Benchmark for Na3OCl (Pm-3m)

Lattice constant a
- calculated, DFT (LDA): 4.386 Å
- calculated, DFT-PBEsol: 4.482 Å
- calculated, DFT-r2SCAN: 4.458 Å
- calculated, DFT-PBE: 4.537 Å
- lab: 4.496 Å (antiperovskite)

Volume
- calculated, the RPA on the volume (on PBEsol's orbitals): 17.93 Å³/atom
- calculated, DFT-PBE: 18.68 Å³/atom
- calculated, PBEsol+D3(BJ): 17.14 Å³/atom
- calculated, HSE06+D3: 16.8 Å³/atom
- calculated, PET-OMAD-S (machine-learned potential): 18.07 Å³/atom
- calculated, DFT-HSE06: 18.03 Å³/atom
- calculated, PBE+D3: 18.11 Å³/atom
- calculated, PET-MAD-S 1.6 (machine-learned potential): 17.74 Å³/atom
- calculated, optB86b-vdW: 18.1 Å³/atom
- calculated, DFT (LDA): 16.88 Å³/atom
- calculated, DFT-r2SCAN: 17.82 Å³/atom
- calculated, DFT-PBEsol: 18.01 Å³/atom
- calculated, r2SCAN+rVV10: 17.56 Å³/atom
- calculated, AFQMC on the volume (with the RPA's size correction): 17.89 Å³/atom
- lab: 18.18 Å³/atom (diffraction)